r2SCAN+U run on cubic perovskite KNiF3 finished: modulus of rigidity = 46 GPa, modulus of elasticity = 117 GPa; vs expt.: shear modulus = 45.6 GPa (VRH average of elastic constants of Rousseau et al.)
DFT-PBE run on rock-salt LiI finished: formation energy from the elements = -1.20 eV atom⁻¹; vs expt.: formation enthalpy = -271 kJ/mol (cubic)
DFT-PBEsol run on K2TlRhF6 (space group R3) finished: formation energy from the elements = -2.14 eV atom⁻¹
DFT-HSE06 run on monoclinic Li2Al2SeSCl4 (space group C2, monoclinic) finished: computed electronic band gap = 5.32 eV
r2SCAN+rVV10 run on NiGa2Se4 (space group P-3m1) finished: ρ = 5.42 g/cm^3, energy relative to competing phases = -15 meV per atom, cohesion energy = 3.72 eV atom⁻¹
r2SCAN+U+rVV10 run on trigonal MnTcBr6 (space group P312, trigonal) finished: ρ = 4.60 g/cm^3, energy relative to competing phases = -15 meV per atom
DFT-r2SCAN run on cubic perovskite CaFeO3 finished: formation energy from the elements = -2.24 eV atom⁻¹
DFT-PBE run on rhombohedral Sc2MoB6 (space group R-3m, rhombohedral) finished: formation energy from the elements = -0.84 eV atom⁻¹
DFT-r2SCAN run on orthorhombic GdRhAs (space group Pnma, orthorhombic) finished: formation energy from the elements = -1.17 eV atom⁻¹
r2SCAN+rVV10 run on rhombohedral Lu3Zn2P3S2 (space group R3m, rhombohedral) finished: ρ = 6.59 g/cm^3, energy relative to competing phases = 8 meV per atom, cohesion energy = 4.86 eV atom⁻¹
r2SCAN+U run on rhombohedral CuFeF6 (space group R-3, rhombohedral) finished: site magnetic moment (max.) = 4.01 μ_B, μ_0M_s = 0.37 T, energy by which FM order is favored over the best competing order = 65.3 meV per magnetic atom
DFT-r2SCAN run on Na3V3O6(BO3)2 (space group Cc) finished: total magnetic moment per atom = 0.00 μ_B/atom
DFT-r2SCAN run on hexagonal YIr (space group P63/mmc, hexagonal) finished: total magnetic moment per atom = 0.00 μ_B/atom
r2SCAN+U run on CeCr3Re4O12 (space group Im-3) finished: mean atomic volume = 11.2 Å³/atom
r2SCAN+U fit to orders, mean field run on TlFeO2 (space group Ima2), transition: Néel finished: Néel temperature in the mean-field approximation from a fit to the energies of magnetic configurations = 1206 K
DFT-r2SCAN run on KSnI3 (space group Cmcm) finished: bulk modulus K = 17 GPa